Simulation summary

Q: What does WC give for tetragonal Cu2AgI3 (I-4m2, tetragonal)?
A: The hole mass (harmonic mean over directions) is 0.363 m_e.

Task: estimate the DFT (PBE) result for rock-salt NbC (Fm-3m, cubic) ((001)-plane biaxial strain: +0.8%).
Answer: lowest optical phonon at the zone centre (negative if imaginary) 491.6 cm⁻¹

Task: estimate the r2SCAN meta-GGA result for NbRu (P4/mmm).
Answer: formation energy -0.24 eV per atom

Task: estimate the WC result for NiCu3 (Pm-3m).
Answer: density of states within about 0.2 eV of the Fermi level 0.540 states/eV per atom and mean Fermi velocity 4.401 10⁵ m/s

Q: What does DFT (PBEsol) give for NbGeSb (P4/nmm)?
A: The lattice constant a is 3.698 Å, the lattice constant c is 8.192 Å, the density is 8.515 g/cm³, the mean distance to the nearest neighbour is 2.735 Å, the shortest distance from Ge to its first shell of neighbours is 2.615 Å and the longest distance from Ge to its first shell of neighbours is 2.731 Å.

Q: What does PET-OMat-S (machine-learned potential) give for rhombohedral ordered Ga0.75Al0.25N (R-3m, rhombohedral) ((0001)-plane biaxial strain: -0.75%)?
A: The volume is 9.3 Å³ per atom.

Q: What does PET-OMat-S (machine-learned potential) give for tetragonal Ni3Pd3FeMn (P-4m2, tetragonal)?
A: The elastic constant C44 is 95.09 GPa.

Task: estimate the DFT (PBEsol) result for TiSi (Cmmm) (remark: without LO-TO splitting).
Answer: highest zone-center phonon frequency 364 cm⁻¹

Task: estimate the WC result for trigonal Al4B4P5As3 (P3m1, trigonal).
Answer: volume 16.8 Å³ per atom

Q: What does PBE+D3 give for tetragonal SnCs2BrI5 (I4mm, tetragonal) ((001)-plane biaxial strain: -1.2%)?
A: The energy relative to the unstrained cell is 0.789 meV/atom and the mean in-plane stress, positive in tension is -0.254 GPa.

Task: estimate the WC result for Al2PSb (P3m1).
Answer: calculated smallest direct gap 0.253 eV

Q: What does SevenNet-l3i5 (machine-learned potential) give for tetragonal SnTi2Sr3O9 (P4/mmm, tetragonal) ((001)-plane biaxial strain: +4.5%)?
A: The energy relative to the unstrained cell is 47.51 meV/atom and the mean in-plane stress, positive in tension is 12.27 GPa.

As measured, ZnY (Pm-3m) has a volume of 22.56 Å³/atom (diffraction).
Task: estimate the CHGNet 0.3.0 (machine-learned potential) result for B2 ZnY.
Answer: volume 23.1 Å³ per atom

Task: estimate the PET-MAD-S 1.6 (machine-learned potential) result for L12 Cu3Pd (Pm-3m, cubic) (same cell size and shape as AuCu3).
Answer: bulk modulus 98 GPa

Q: What does DFT-LDA give for μ-Nb6Co7 (R-3m)?
A: The net magnetic moment is 0.00 μB per atom.

Q: What does PET-OMat-S (machine-learned potential) give for trigonal InBN2 (P3m1, trigonal)?
A: The lowest optical phonon at the zone centre (negative if imaginary) is 166.3 cm⁻¹.

Task: estimate the DFT (PBE) result for monoclinic ordered Ga0.75In0.25N (Cm, monoclinic) (remark: without LO-TO splitting).
Answer: highest zone-center phonon frequency 642 cm⁻¹

Task: estimate the DFT (PBE) result for tetragonal Al2Ga4ScYN8 (I-4m2, tetragonal).
Answer: volume 12.6 Å³ per atom

Task: estimate the revPBE result for trigonal CrV2WN4 (P-3m1, trigonal).
Answer: density of states within about 0.2 eV of the Fermi level 0.391 states/eV per atom

Task: estimate the PBE+D3(BJ) result for WCrAs2Cl2 (P-6m2).
Answer: calculated band gap 0.00 eV

Task: estimate the DFT (PBEsol) result for monoclinic Ni2Fe3 (C2/m, monoclinic) (under uniaxial strain of -0.75% in the [001] direction).
Answer: longest distance from Ni to its first shell of neighbours 2.804 Å and mean transverse strain 0.146 %

In the lab, unstrained FeNaF3 (Cmcm) shows a volume of 11.95 Å³/atom (300 K, diffraction).
Task: estimate the MACE-MPA-0 (machine-learned potential) result for orthorhombic FeNaF3 (Cmcm, orthorhombic) ((010)-plane biaxial strain: +1.5%).
Answer: volume 13.0 Å³ per atom

Q: What does GLLB-SC give for AlScTa2O8 (P2) (+3% uniaxial strain along [001])?
A: The mean electron effective mass is 1.58 electron masses.

Q: What does rev-vdW-DF2 give for trigonal Sc2Cd2O5 (P-3m1, trigonal) (pressure: 4 GPa)?
A: The lattice constant a is 3.237 Å, the lattice constant c is 12.28 Å, the density is 5.883 g/cm³, the mean distance to the nearest neighbour is 2.184 Å and the mean distance from the Sc site to its 3 nearest neighbours is 2.005 Å.